Calculated properties

With TM, we obtain for the strontium molybdenum fluoride SrMoF6 in No. 225 (remark: doubtful: the average over energy may be far from the value at the Fermi level itself, and can even change the other way) a N(E) within ~0.4 eV of EF of 0.517 states/eV per atom.
With r2SCAN, we obtain for an Ag_Cd center in copper cadmium germanium selenide in No. 7 (substituted fraction x = 1/4) a substitution energy E_sub of 1.1 eV.
Calculations on a (1 0 0)-oriented surface of zirconium cobalt germanide ZrCoGe in No. 62 (13.0 Å slab) with HSEsol yield a N(E) within ~0.2 eV of EF of 0.470 states/eV per atom.
With r2SCAN, we obtain for Ag substituting for Pd (12-fold site) in MnPd5Ga in P4/mmm (1 in 20) a N(E) within ~0.4 eV of EF of 0.509 states/eV per atom, a spin polarisation of the electronic states near the Fermi level of -5.10 %, a cell spin magnetic moment of 17.22 Bohr magnetons and a largest local magnetic moment (spin contribution) of 4.107 Bohr magnetons.
With HISS, we obtain for a (1 0 1)-oriented surface of Zr5Ag intermetallic in No. 123 (12.2 Å slab) an electron work function of 3.4 eV.
Calculations on an As_Si center in lanthanum palladium silicide LaPdSi in No. 194 (substituted fraction x = 1/8) with HSE06 yield a N(E) within ~0.4 eV of EF of 0.529 states/eV per atom.
Calculations on Ga2I3 in P21/c with HSE06 yield a calculated Eg^dir of 2.790 eV.
With HSE06, we obtain for P substituting for O (site 4 of 4) in Zn3Ta2O8 in C2/c (1 in 16) a calculated widest DOS gap near the Fermi level EF of 2.107 eV, a calculated gap between the highest occupied and lowest unoccupied levels of 2.107 eV, a cell spin magnetic moment of 1 Bohr magnetons and a largest local magnetic moment (spin contribution) of 0.440 Bohr magnetons. As measured, undoped Zn3Ta2O8 (C2/c) has a band gap of 4.5 eV (powder, UV-Vis diffuse reflectance).
With PBEsol, we obtain for an Y_La center in La2Au4ZnGa3 intermetallic in No. 21 (substituted fraction x = 1/6) a N(E) within ~0.4 eV of EF of 0.546 states/eV per atom.
Calculations on the (110) surface of Pb2CdSeTe2 in C2/m (12.5 Å film) with WC yield an ionization energy of 4.7 eV.
With PBEsol, we obtain for Lu substituting for V (12-fold site) in V5Se4 in I4/m (1 in 15) a substitution energy E_sub of 1.1 eV.
Calculations on a neutral Sr vacancy (8-fold site) in Sr2Ti2O5 in P4/mmm (36-atom cell) with r2SCAN yield an average outward breathing displacement of the defect's nearest neighbours of 0.073 Å and a max. displacement of host atoms of 0.074 Å.